Compound	Space group	Functional	Result	experiment
Al2GaIr2NiZr3	Amm2, No. 38	DFT (r2SCAN)	N_4d(EF) of Zr in states/(eV·Zr atom) 0.47; N_3d(EF) of Ni in states/(eV·Ni atom) 0.29; N_5d(EF) of Ir in states/(eV·Ir atom) 0.38; N_4s(EF) of Ga in states/(eV·Ga atom) 0.022; N_4p(EF) of Ga in states/(eV·Ga atom) 0.30; N_3p(EF) of Al in states/(eV·Al atom) 0.27	-
Yb2TeO6	P321, No. 150	DFT (r2SCAN)	hole effective mass in the ab plane 42 m₀; hole effective mass along the c axis 16 m₀	-
Zr2WMo3	R-3m	DFT (r2SCAN)	Fermi-level density of states g(EF) in the presence of SOC 0.49 per eV per atom	-
Co2YSiP	I4mm, No. 107	DFT (r2SCAN)	formation enthalpy -0.92 eV/atom	-
CdHg4As2I4	P21, No. 4	r2SCAN+rVV10	elastic constant C11 34.4 GPa; elastic constant C12 21.0 GPa; elastic constant C13 27.9 GPa; elastic constant C22 36.5 GPa; elastic constant C23 24.8 GPa; elastic constant C33 45.5 GPa	-
Ni2MoWP4	P-6m2, No. 187	hybrid DFT (HSE06)	calculated SOC-corrected band gap 0.00 eV	-
IrTbSi3	I4mm, No. 107	DFT (r2SCAN)	number of 5d electrons per terbium atom in filled states 2.2; occupied Tb 5d band centre relative to EF -3.55 eV; number of 5d electrons per iridium atom in filled states 8.1; occupied Ir 5d band centre relative to EF -4.15 eV; number of 3p electrons per silicon atom in filled states 2.7; occupied Si 3p band centre relative to EF -4.53 eV	-
AlAuCa	Pnma, No. 62	DFT (r2SCAN)	ρλ along the worst axis 28.1 ×10⁻¹⁶ Ω m²	-
orthorhombic MnCaO3	-	hybrid DFT (HSE06)	calculated direct gap Eg^dir 2.55 eV	band gap = 1.55 eV (onset of optical conductivity)
AlMn2V3	P4mm, No. 99	DFT (r2SCAN)	N_3d(EF) of V in states/(eV·V atom) 0.81; N_3d(EF) of Mn in states/(eV·Mn atom) 0.44; N_3p(EF) of Al in states/(eV·Al atom) 0.15	-
Au2Co2La5	P-1, No. 2	DFT (r2SCAN)	formation enthalpy -0.35 eV/atom	-
Tb12Os5C15	P-62m	DFT (r2SCAN)	average Bader charge of Tb 1.70 e; average Bader charge of Os -0.05 e; average Bader charge of C -1.34 e	-